First-principles data

formula	symmetry	case	experiment	functional	zero-frequency IPA refractive index n(0)	zero-frequency birefringence at the independent-particle level
H2 Na1 O4 V1	Fdd2	gap: HSE06, wavelength: 589, thickness: 500	-	r²SCAN with independent particles and HSE06's gap, at long wavelengths	1.78	0.126
K2 O2 Zn1	Ibam	gap: HSE06, wavelength: 589, thickness: 500	-	r²SCAN with independent particles and HSE06's gap, at long wavelengths	1.73	0.065
Bi2 K1 O6 Rb1	R3	gap: HSE06, wavelength: 589, thickness: 500	-	r²SCAN with independent particles and HSE06's gap, at long wavelengths	1.95	0.069
Lu1 Na1 Te2	R-3m	gap: HSE06, wavelength: 589, thickness: 500	-	r²SCAN with independent particles and HSE06's gap, at long wavelengths	2.55	0.162
wurtzite BAs	-	gap: HSE06, wavelength: 589, thickness: 500	BAs (F-43m): refractive index = 3.29 (at 657 nm, Fabry-Perot interference)	r²SCAN with independent particles and HSE06's gap, at long wavelengths	2.92	0.081
calcite-type AlBO3	-	gap: HSE06, wavelength: 193, thickness: 500	-	r²SCAN with independent particles and HSE06's gap, at long wavelengths	1.71	0.067
Bi1 Cl6 Li1 Mg1	R3	gap: HSE06, wavelength: 589, thickness: 500	-	r²SCAN+rVV10 with independent particles and HSE06's gap, at long wavelengths	1.93	0.081
delafossite CuAlO2	R-3m	gap: HSE06, wavelength: 589, thickness: 500	-	r²SCAN with independent particles and HSE06's gap, at long wavelengths	2.14	0.281
cubic double perovskite Sr2AlNbO6	-	gap: HSE06, wavelength: 589, thickness: 500	-	r²SCAN with independent particles and HSE06's gap, at long wavelengths	2.04	0.000
B1 BaS	-	gap: HSE06, wavelength: 589, thickness: 500	refractive index = 2.155 (at 589 nm, 298 K)	r²SCAN with independent particles and HSE06's gap, at long wavelengths	2.08	0.000
F16 Li4 O7 Re4 S1	Pm	gap: HSE06, wavelength: 589, thickness: 500	-	r²SCAN with independent particles and HSE06's gap, at long wavelengths	1.89	0.162